A15 Nb3Ir was studied in HSE, where its Debye temperature equals 422 K. As measured, Nb3Ir (Pm-3n) has a Debye temperature of 377 K (calorimetric, specific heat). molybdenum borocarbide [Cmcm, no. 63] was studied in PBE0, where its Debye temperature equals 757 K. Experiment gives Mo2BC (Cmcm) a Debye temperature of 529 K (orthorhombic, calorimetric, counted per Mo atom only). Within HSE, hcp rhenium is found to have a Debye temperature of 410 K. In the lab, Re (P63/mmc) shows a Debye temperature of 430 K (calorimetric, low-temperature limit). Ba4Au3Ge20 [Pm-3n] was studied in HSE (remark: perhaps far from converged in the k-mesh), where its Debye temperature equals 240 K. Measurements on it find a Debye temperature of 251 K (type-I clathrate, diffraction, powder XRD ADPs). scheelite-type strontium molybdate was studied in PBE0, where its Debye temperature equals 367 K. As measured, it has a Debye temperature of 373 K (calorimetric, relaxation calorimetry). chalcopyrite ZnGeAs2 [I-42d] was studied in r2SCANh, where its Debye temperature equals 342 K. Measurements on it find a Debye temperature of 263 K (from elastic constants). Within HSEsol, aluminum antimonide is found to have a Debye temperature of 300 K. In experiments on it, the Debye temperature is 292 K. Within r2SCAN0, L12 YbIn3 is found to have a Debye temperature of 219 K. Within r2SCAN0, alpha-aluminum oxide is found to have a Debye temperature of 1070 K. Experiment gives Al2O3 (R-3c) a Debye temperature of 1026 K (corundum, 298 K, from elastic constants, from room-temperature elastic data). Within r2SCANh, BaMn2Sb2 [I4/mmm, no. 139] is found to have a Debye temperature of 206 K. When it is measured, the Debye temperature is 207 K (tetragonal ThCr2Si2-type, calorimetric, PPMS calorimetry). L21 Ni2NbSn was studied in HSEsol, where its Debye temperature equals 350 K. Experimentally, it has a Debye temperature of 208 K (Heusler). Within HSE, 211 MAX phase Nb2AlC is found to have a Debye temperature of 593 K. In the lab, Nb2AlC (P63/mmc) shows a Debye temperature of 577 K (211 MAX phase, from elastic constants). hcp technetium [P6_3/mmc, no. 194] was studied in r2SCAN0, where its Debye temperature equals 471 K. Experimentally, it has a Debye temperature of 411 K (A3). LuNiSi3 [Cmmm, no. 65] was studied in PBE0, where its Debye temperature equals 497 K. PtTe [R-3m, no. 166] was studied in HSEsol, where its Debye temperature equals 189 K. Within r2SCAN0, zinc-blende ZnS [F-43m, no. 216] is found to have a Debye temperature of 366 K. When it is measured, the Debye temperature is 315 K (zincblende). Th3P4-type La3Te4 was studied in HSE06+D3, where its Debye temperature equals 223 K. As measured, La3Te4 (I-43d) has a Debye temperature of 205 K (calorimetric, low-temperature heat capacity). Within r2SCAN0, KTaO3 [Pm-3m] is found to have a Debye temperature of 641 K. In the lab, it shows a Debye temperature of 594 K (cubic perovskite, from elastic constants). lanthanum nickel carbide [Amm2, no. 38] was studied in HSE06+D3, where its Debye temperature equals 517 K. When LaNiC2 (Amm2) is measured, the Debye temperature is 445 K (orthorhombic Amm2, calorimetric, low-temperature specific heat). Within HSEsol, Laves phase RbBi2 is found to have a Debye temperature of 119 K. In the lab, it shows a Debye temperature of 127 K (single crystal, calorimetric, low-temperature specific heat). berthierite (FeSb2S4) [Pnma] was studied in HSEsol, where its Debye temperature equals 261 K. Experimentally, FeSb2S4 (Pnma) has a Debye temperature of 247 K (orthorhombic berthierite, ceramic, calorimetric, heat capacity below 6 K). altaite (lead telluride) was studied in r2SCAN0, where its Debye temperature equals 188 K. In experiments on it, the Debye temperature is 125 K (cubic, single crystal). Within HSE06+D3, Ni2ZrSn [Fm-3m] is found to have a Debye temperature of 380 K. In experiments on it, the Debye temperature is 318 K (calorimetric, low-temperature specific heat). Within r2SCANh, potassium chloride is found to have a Debye temperature of 242 K. Experimentally, it has a Debye temperature of 230 K (low-temperature value). Within HSE06+D3, barium manganese arsenide [I4/mmm, no. 139] is found to have a Debye temperature of 281 K. When it is measured, the Debye temperature is 246 K (tetragonal ThCr2Si2-type, calorimetric, low-temperature heat capacity). Within PBE0, orpiment (arsenic(III) sulfide) is found to have a Debye temperature of 131 K. When As2S3 (amorphous) is measured, the Debye temperature is 165 K (low-temperature limit). alpha-gallium telluride was studied in r2SCAN0, where its Debye temperature equals 152 K. Experimentally, GaTe (C2/m) has a Debye temperature of 158 K (monoclinic). Within HSE06+D3, δ-hafnium nitride is found to have a Debye temperature of 530 K. In experiments on it, the Debye temperature is 421 K (calorimetric). Within HSEsol, LaPd2As2 [I4/mmm, no. 139] is found to have a Debye temperature of 302 K. Measurements on it find a Debye temperature of 261 K (ThCr2Si2 type, collapsed tetragonal, calorimetric). chalcopyrite cadmium tin arsenide was studied in r2SCANh, where its Debye temperature equals 240 K. In the lab, CdSnAs2 (I-42d) shows a Debye temperature of 234 K (chalcopyrite, calorimetric, 0 K value, low-temperature specific heat). Within r2SCAN0, germanium is found to have a Debye temperature of 394 K. Experimentally, Ge (Fd-3m) has a Debye temperature of 370 K (diamond, 0 K). Within HSE06+D3, Mg3Cd [P6_3/mmc, no. 194] is found to have a Debye temperature of 349 K. As measured, Mg3Cd (P63/mmc) has a Debye temperature of 290 K (measured at about half the Debye temperature).